When C28H12F4N4O2S2 (space group P-1) (at 3 GPa) is calculated with HSE06+D3(BJ), the calculated band gap E<sub>g</sub> is 0.8 eV.
We ran DFT-HSE06 on SiO<sub>2</sub> (silica) (space group P6<sub>3</sub>22, hexagonal) (uniaxial [11-20] strain of -2.4%) and found that its calculated band gap E<sub>g</sub> is 7.4 eV. When unstrained SiO2 (amorphous, fused silica) is measured, the band gap is 9.0 eV (298 K).
When PbSiN<sub>2</sub> (space group I-42d, tetragonal) is calculated with DFT-HSE06, the calculated band gap E<sub>g</sub> is 1.0 eV.
When Cr<sub>3</sub>Co (space group Pm-3n, cubic) (uniaxial [001] strain of -1.6%) is calculated with DFT-PBEsol, the calculated band gap E<sub>g</sub> is 0.0 eV.
We ran DFT-HSE06 on S (space group Pm-3m) and found that its calculated band gap E<sub>g</sub> is 0.0 eV. In the lab, S (Fddd) shows a band gap of 2.5 eV.
When CrNb<sub>4</sub> (space group I4/m, tetragonal) is calculated with DFT-HSE06, the calculated band gap E<sub>g</sub> is 0.0 eV.
When V<sub>4</sub>O<sub>9</sub> (space group Pnma, orthorhombic) is calculated with DFT-r2SCAN, the calculated band gap E<sub>g</sub> is 0.0 eV.
We ran DFT-HSE06 on In<sub>3</sub>AuAl<sub>3</sub>Ge<sub>2</sub> (space group P-62m, hexagonal) ((10-10)-plane biaxial strain: -2.4%) and found that its calculated band gap E<sub>g</sub> is 0.0 eV.
When TaCo<sub>4</sub>Ti<sub>5</sub> (space group P4/mmm, tetragonal) is calculated with DFT-r2SCAN, the calculated band gap E<sub>g</sub> is 0.0 eV.
We ran DFT-HSE06 on hexagonal zinc selenide and found that its calculated band gap E<sub>g</sub> is 2.4 eV. As measured, it has a band gap of 2.83 eV (wurtzite).
We ran r²SCAN+rVV10 on SnTeS4 (space group P-1) and found that its calculated band gap E<sub>g</sub> is 1.1 eV.
We ran HSE03 on Pd<sub>2</sub>Ni (space group I4/mmm, tetragonal) (AFM, alternating (101) planes) and found that its calculated band gap E<sub>g</sub> is 0.0 eV.
We ran DFT-HSE06 on ZrMoWO<sub>8</sub> (space group Cm, monoclinic) (uniaxial [010] strain of +1.5%) and found that its calculated band gap E<sub>g</sub> is 4.2 eV.
When Cd<sub>4</sub>Hg<sub>2</sub>SeTe<sub>5</sub> (space group Cm, monoclinic) (pressure: 1 GPa) is calculated with DFT-HSE06, the calculated band gap E<sub>g</sub> is 0.9 eV.
We ran DFT-HSE06 on Tl2Cu2STe (space group Amm2) and found that its calculated band gap E<sub>g</sub> is 0.9 eV.
When AgCd<sub>2</sub>GaS<sub>4</sub> (space group Pmn2<sub>1</sub>, orthorhombic) ((001)-plane biaxial strain: -1.5%) is calculated with DFT-r2SCAN, the calculated band gap E<sub>g</sub> is 1.5 eV. In experiments on unstrained AgCd2GaS4 (Pmn21), the band gap is 2.28 eV (single crystal, 297 K, optical absorption edge).
When CO<sub>2</sub> (carbon dioxide) (space group R-3m, rhombohedral) (pressure: 1 GPa) is calculated with DD-PBE0, the calculated band gap E<sub>g</sub> is 11.8 eV.
When Ti<sub>2</sub>Nb<sub>4</sub>Ni<sub>9</sub> (space group C2/m, monoclinic) is calculated with DFT-r2SCAN, the calculated band gap E<sub>g</sub> is 0.0 eV.
We ran r²SCAN+D3(BJ) on Hf<sub>3</sub>SnSe<sub>8</sub> (space group R-3m, rhombohedral) (remark: doubtful: two programs disagree under rev-vdW-DF2) and found that its calculated band gap E<sub>g</sub> is 0.0 eV.
We ran DFT-HSE06 on MgZn3Te4 (space group P-43m) and found that its calculated band gap E<sub>g</sub> is 2.3 eV. Experimentally, MgZn3Te4 (alloy, F-43m) has a band gap of 2.4 eV (UV-vis-NIR transmittance).
We ran PBEsol+DMFT on Mo2Mn (space group I4/mmm) (on the lattice of Nb2Mn) and found that its calculated band gap E<sub>g</sub> is 0.0 eV.
We ran DFT-HSE06 on Mn<sub>3</sub>CoFe<sub>6</sub>Ni<sub>6</sub> (space group I4mm, tetragonal) and found that its calculated band gap E<sub>g</sub> is 0.0 eV.
When Ti<sub>3</sub>AuIn<sub>2</sub> (space group P4/mmm, tetragonal) ((001)-plane biaxial strain: -3%) is calculated with rSCAN, the calculated band gap E<sub>g</sub> is 0.0 eV.
When magnesium aluminate spinel (space group Fd-3m, cubic) ((110)-plane biaxial strain: -1%) is calculated with r²SCANh, the calculated band gap E<sub>g</sub> is 7.2 eV.
We ran HSEsol on L21 Ni<sub>2</sub>CuSn ((111)-plane biaxial strain: -1%) and found that its calculated band gap E<sub>g</sub> is 0.0 eV.
We ran evGW@r²SCAN on Mg<sub>2</sub>CdZnO<sub>4</sub> (space group P3m1, trigonal) ((0001)-plane biaxial strain: +1.2%) and found that its calculated band gap E<sub>g</sub> is 2.9 eV.
We ran WC on Ti<sub>5</sub>In (space group Cmmm, orthorhombic) (uniaxial [010] strain of +1.5%) and found that its calculated band gap E<sub>g</sub> is 0.0 eV.
We ran r²SCAN+D3(BJ) on GaAl3P2Sb2 (space group Amm2) (-3% uniaxial strain along [001], other dimensions held) and found that its calculated band gap E<sub>g</sub> is 0.8 eV.
When HfZr2S5Te (space group P1) (-1% biaxial strain in the (001) plane) is calculated with HSE06+D3, the calculated band gap E<sub>g</sub> is 1.2 eV.
We ran HSE03 on ZrTa<sub>2</sub>VS<sub>8</sub> (space group P2/m, monoclinic) and found that its calculated band gap E<sub>g</sub> is 0.0 eV.
When Y<sub>2</sub>Si<sub>2</sub>Se<sub>7</sub> (space group C2/m, monoclinic) is calculated with HSE03, the calculated band gap E<sub>g</sub> is 1.1 eV.
When Hg<sub>3</sub>ZnSe<sub>4</sub> (space group Amm2, orthorhombic) ((100)-plane biaxial strain: +0.5%) is calculated with DFT-HSE06, the calculated band gap E<sub>g</sub> is 0.3 eV.